When Ga2La (P6/mmm) is measured, the volume is 23.72 Å³/atom (293 K, diffraction). When Ga$_{2}$La (P6/mmm, hexagonal) is calculated with DFT-PBEsol, the volume is 23.1 Å³/atom. We ran DFT-PBEsol on AlInSc$_{2}$N$_{4}$ (I$\bar{4}$m2, tetragonal) and found that its electron effective mass is 0.45 m₀. When VFeSi$_{2}$ (P2$_{1}$, monoclinic) is calculated with DFT-PBEsol, the Fe-site bond length averaged over the 13 nearest neighbours is 2.604 Å. When AlMnBa$_{2}$F$_{9}$ (P2$_{1}$, monoclinic) is calculated with PBE+U, the lattice parameter a is 5.783 Å, the unit cell dimension b is 7.497 Å, the unit-cell edge length c is 9.155 Å and the β (conventional cell) is 91.60 °. We ran DFT-PBE on CrYO$_{3}$ (R3c, rhombohedral) and found that its net spin moment is 0.00 μ_B/atom. Experiment gives MnGeO3 (R-3) an ordered moment of 4.6 μB (for Mn, at 4.2 K, by neutron diffraction, on a powder). When ilmenite-type MnGeO3 (R-3) is calculated with mBJ, the largest on-site spin moment is 4.525 μ_B. We ran DFT-HSE06 on a sheet of Ge2SSe and found that its computed smallest direct gap is 1.446 eV. When Sc6InN7 (R-3m) (-2% biaxial strain in the (0001) plane) is calculated with SevenNet-0 (machine-learned potential), the volume is 11.3 Å³/atom.